Computed values

[PET-OMat-S (machine-learned potential)] Ru4Pt (space group Immm): cell volume per atom = 14.2 Å³ per atom
[DFT-PBEsol] TaSiGe (space group P3112): cell volume per atom = 15.0 Å³ per atom
[MACE-MPA-0 (machine-learned potential)] BaSbAs (space group P21/m), under uniaxial strain of -1% in the [001] direction: cell volume per atom = 33.1 Å³ per atom
[DFT-r2SCAN] Sr2CuH6 (space group P-3m1): cell volume per atom = 11.1 Å³ per atom
[r2SCAN+D3(BJ)] C16H48Ge4Ga2P2 (space group P-1): cell volume per atom = 9.9 Å³ per atom
[DFT-HSE06] Cu5Ge (space group R32), +1.5% uniaxial strain along [11-20]: cell volume per atom = 12.5 Å³ per atom
[DFT-PBEsol] TiMo2Al2 (space group P4/mbm), -3.6% biaxial strain in the (110) plane: cell volume per atom = 14.5 Å³ per atom
[DFT-r2SCAN] CuNi6Pt (space group P4/mmm): cell volume per atom = 11.3 Å³ per atom
[DFT-PBEsol] Fe3CrZr4 (space group P4/mmm): cell volume per atom = 15.6 Å³ per atom
[DFT-r2SCAN] In4AlN4Sb (space group R3m): cell volume per atom = 17.6 Å³ per atom
[DFT (LDA)] ScSi2 (space group P6/mmm): cell volume per atom = 16.0 Å³ per atom [measured: volume 14.97 Å³/atom (diffraction)]
[BEEF-vdW] NiPtCo4 (space group Pmm2): cell volume per atom = 12.0 Å³ per atom
[r2SCAN+D3(BJ)] In3B5N6As2 (space group Pmm2) (remark: doubtful: it relaxed to a cell whose proportions differ from the given one's by over 8%): cell volume per atom = 15.5 Å³ per atom
[DFT-r2SCAN] Mg2Cd5STe6 (space group Cm), +2% uniaxial strain along [010]: cell volume per atom = 33.3 Å³ per atom
[SevenNet-l3i5 (machine-learned potential)] YZr4TiGe4 (space group P4/m): cell volume per atom = 20.0 Å³ per atom
[mBEEF] InNi2 (space group Fd-3m): cell volume per atom = 13.5 Å³ per atom [measured: InNi2 (P63/mmc): volume 13.56 Å³/atom (diffraction)]